Simulation summary

Q: What does DFT-PBE give for MoFePt2Sn2 (space group R3m)?
A: The lattice constant a is 4.364 Å and the lattice constant c is 21.72 Å.

Q: What does DFT-r2SCAN give for Al_Sn (next to 2 C and 2 Ge) in SnSi2CGe2 (space group P1) (1 out of 6)?
A: The lattice constant a is 3.703 Å, the lattice constant b is 7.530 Å, the lattice constant c is 8.536 Å, the mean distance from the doped site to its 4 nearest neighbours is 2.324 Å and the change in volume per atom is -1.730 %.

Task: estimate the DFT-PBEsol result for BAl2As2Sb (space group Imm2).
Answer: lattice constant a 3.886 Å, lattice constant b 11.68 Å, lattice constant c 5.615 Å, density 4.384 g/cm³, mean distance to the nearest neighbour 2.249 Å and shortest distance between two atoms 2.090 Å

Task: estimate the DFT-r2SCAN result for Pb_Al in vanadium aluminum carbide MAX phase (space group P63/mmc) (1 out of 8).
Answer: lattice constant a 2.913 Å, lattice constant c 13.15 Å, mean distance from the doped site to its 12 nearest neighbours 2.852 Å and change in volume per atom 2.241 %

Q: What does DFT-PBE give for copper gallium telluride (space group R-3m)?
A: The lattice constant a is 4.036 Å and the lattice constant c is 19.69 Å.

Q: What does DFT-PBEsol give for Se substituting for Te in InTe (space group I4/mcm) (1 in 16)?
A: The lattice constant a is 8.253 Å, the lattice constant c is 7.006 Å, the mean distance from the doped site to its 2 nearest neighbours is 2.636 Å and the change in volume per atom is -0.847 %.

Task: estimate the rVV10 result for SnPbGe2Se4 (space group Pm).
Answer: lattice constant a 4.519 Å, lattice constant b 4.129 Å, lattice constant c 11.60 Å, density 6.036 g/cm³, mean distance to the nearest neighbour 2.670 Å and mean distance from Se to its nearest neighbour 2.618 Å

Task: estimate the DFT-PBE result for Cd4ZnS2Te3 (space group Cm).
Answer: lattice constant a 7.665 Å, lattice constant b 4.425 Å and lattice constant c 18.29 Å

Task: estimate the DFT-PBEsol result for europium hexaboride (space group Pm-3m).
Answer: lattice constant a 4.128 Å
In experiments on it, a = 4.17 Å (cubic).

Q: What does DFT-PBE give for P_Si (next to 4 Si) in ordered Sn0.125Si0.875 (space group P-43m) (1 out of 28)?
A: The lattice constant a is 5.600 Å, the mean distance from the doped site to its 4 nearest neighbours is 2.374 Å and the change in volume per atom is -0.691 %.

Q: What does DFT-PBEsol give for Hg_In in InGaAlAs3 (space group Pmm2) (1 out of 4)?
A: The lattice constant a is 4.041 Å, the lattice constant b is 12.35 Å, the lattice constant c is 5.871 Å, the mean distance from the doped site to its 4 nearest neighbours is 2.610 Å and the change in volume per atom is -0.205 %.

Q: What does DFT-r2SCAN give for Cd_Ca in Ca2Cu6P5 (space group Fmmm) (1 out of 4)?
A: The lattice constant a is 5.678 Å, the lattice constant b is 5.691 Å, the lattice constant c is 24.17 Å, the mean distance from the doped site to its 16 nearest neighbours is 3.029 Å and the change in volume per atom is 0.208 %.

Task: estimate the DFT-PBE result for SiC (space group I-4m2) (under +0.5% of biaxial strain in the (001) plane).
Answer: lattice constant a 3.112 Å and lattice constant c 4.365 Å

Q: What does DFT-PBE give for NaLiHg (space group P-6m2)?
A: The lattice constant a is 4.916 Å and the lattice constant c is 3.462 Å.

Q: What does DFT-PBE give for Pb_Li (site 1 of 2) in NaAg3Li4S4 (space group P-43m) (12.5% Pb-doped)?
A: The lattice constant a is 6.203 Å, the mean distance from the doped site to its 4 nearest neighbours is 2.851 Å and the change in volume per atom is 7.530 %.

Q: What does DFT-PBEsol give for LiLaSb2 (space group P4/nmm)?
A: The lattice constant a is 4.335 Å and the lattice constant c is 10.92 Å.

Task: estimate the DFT (LDA) result for Mn2CoNi (space group Pmmm).
Answer: lattice constant a 2.369 Å, lattice constant b 3.526 Å, lattice constant c 4.733 Å, density 9.555 g/cm³, mean distance to the nearest neighbour 2.334 Å and mean distance from Mn to its 12 nearest neighbours 2.410 Å

Q: What does DFT-PBE give for Mg2CdZn3O6 (space group P3m1)?
A: The lattice constant a is 3.335 Å and the lattice constant c is 16.20 Å.

Q: What does DFT-PBE give for ordered Sn0.25Ge0.625Si0.125 (space group P3m1)?
A: The lattice constant a is 4.212 Å and the lattice constant c is 13.76 Å.

Task: estimate the DFT-r2SCAN result for ordered Ga0.25Al0.75N (space group Pm).
Answer: lattice constant a 5.038 Å, lattice constant b 3.125 Å and lattice constant c 5.410 Å

Task: estimate the PBE+D3(BJ) result for S_Br (site 3 of 3) in ordered RuCl0.5Br2.5 (space group Amm2) (5% S-doped).
Answer: lattice constant a 5.802 Å, lattice constant b 11.05 Å, lattice constant c 6.299 Å, mean distance from the doped site to its 2 nearest neighbours 2.209 Å and change in volume per atom -0.555 %

Task: estimate the DFT-r2SCAN result for moganite (silica).
Answer: lattice constant a 13.81 Å, lattice constant b 4.858 Å, lattice constant c 8.723 Å, density 2.629 g/cm³, mean distance to the nearest neighbour 1.612 Å and β of the conventional cell 128.9 °
Experiment gives SiO2 (hexagonal) a density of 2650 kg/m³ (298 K).

Q: What does DFT-r2SCAN give for Cd2SnGeO6 (space group R3)?
A: The lattice constant a is 5.405 Å and the lattice constant c is 13.38 Å.

Q: What does DFT (LDA) give for Fe3Si (space group Fm-3m)?
A: The lattice constant a is 5.469 Å.
Measurements on Fe3Si (Fm-3m) find a = 5.64 Å.

Task: estimate the r2SCAN+D3(BJ) result for Sb_Se in ordered AlTe0.5Se0.5 (space group P63mc) (1 out of 8).
Answer: lattice constant a 3.955 Å, lattice constant c 16.73 Å, mean distance from the doped site to its 3 nearest neighbours 2.613 Å and change in volume per atom 0.784 %

Task: estimate the DFT-PBEsol result for AlBN2 (space group P3m1).
Answer: lattice constant a 2.851 Å, lattice constant c 4.665 Å, density 3.327 g/cm³, mean distance to the nearest neighbour 1.641 Å and shortest distance between two atoms 1.518 Å

Q: What does DFT-r2SCAN give for double perovskite Ba2MnMoO6?
A: The lattice constant a is 8.187 Å.
Experimentally, it has a = 8.168 Å (295 K, neutron powder diffraction).

Task: estimate the PBE+D3(BJ) result for P_Te in WHfS2Te2 (space group P-6m2) (1 out of 8).
Answer: lattice constant a 3.247 Å, lattice constant c 13.81 Å, mean distance from the doped site to its 12 nearest neighbours 3.276 Å and change in volume per atom -1.288 %

Q: What does DFT-PBEsol give for Ga_Si in NbSiC2 (space group R3m) (1 out of 7)?
A: The lattice constant a is 3.212 Å, the lattice constant c is 16.50 Å, the mean distance from the doped site to its 4 nearest neighbours is 2.073 Å and the change in volume per atom is 1.230 %.

Q: What does DFT-r2SCAN give for Cl_Se (site 1 of 2) in Cd3Hg3Se2Te4 (space group P1) (1 out of 4)?
A: The lattice constant a is 4.615 Å, the lattice constant b is 7.905 Å, the lattice constant c is 12.08 Å, the mean distance from the doped site to its 4 nearest neighbours is 3.024 Å and the change in volume per atom is 2.722 %.

Q: What does DFT (LDA) give for Sn_Sb in La2Sb (space group I4/mmm) (1 out of 10)?
A: The lattice constant a is 4.527 Å, the lattice constant c is 17.94 Å, the mean distance from the doped site to its 9 nearest neighbours is 3.312 Å and the change in volume per atom is 0.269 %.

Task: estimate the DFT-PBEsol result for InAlAsSb (space group R3m).
Answer: lattice constant a 4.337 Å and lattice constant c 21.12 Å